{"formula": "GaSe", "sg": "P63/mmc", "xc": "LDA", "enthalpy of formation [eV per atom]": -0.3, "measured": "GaSe (P-6m2): formation enthalpy = -159 kJ/mol (298 K)"}